{"formula": "Sr3C4Te", "sg": "C2/m", "xc": "the RPA on formation and cohesion (on r2SCAN's orbitals)", "compound formation energy from RPA total energies [eV per atom]": -0.66, "RPA cohesive energy [eV per atom]": 5.07}
{"formula": "ZnAl2Se4", "sg": "I-4", "xc": "the RPA on formation and cohesion (on r2SCAN's orbitals)", "compound formation energy from RPA total energies [eV per atom]": -1.06, "RPA cohesive energy [eV per atom]": 3.50}
{"formula": "Be3Al2C3", "sg": "R-3m", "xc": "the RPA on formation and cohesion (on r2SCAN's orbitals)", "compound formation energy from RPA total energies [eV per atom]": -0.28, "RPA cohesive energy [eV per atom]": 4.95}
{"formula": "CsSb", "sg": "P212121", "xc": "the RPA on formation and cohesion (on r2SCAN's orbitals)", "compound formation energy from RPA total energies [eV per atom]": -0.58}
{"formula": "Cu3AlTe4", "sg": "I-42m", "xc": "the RPA on formation and cohesion (on r2SCAN's orbitals)", "compound formation energy from RPA total energies [eV per atom]": -0.23, "RPA cohesive energy [eV per atom]": 2.97}
{"formula": "BC8N", "sg": "Cc", "xc": "the RPA on formation and cohesion (on r2SCAN's orbitals)", "compound formation energy from RPA total energies [eV per atom]": -0.20, "RPA cohesive energy [eV per atom]": 6.92}
{"formula": "γ-Si3N4", "xc": "the RPA on formation and cohesion (on r2SCAN's orbitals)", "compound formation energy from RPA total energies [eV per atom]": -1.07, "RPA cohesive energy [eV per atom]": 5.71, "lab value": "formation enthalpy = -776 kJ/mol (powder, oxide melt drop solution calorimetry); Si3N4 (α, P31c): cohesive energy = 3993.2 kJ/mol"}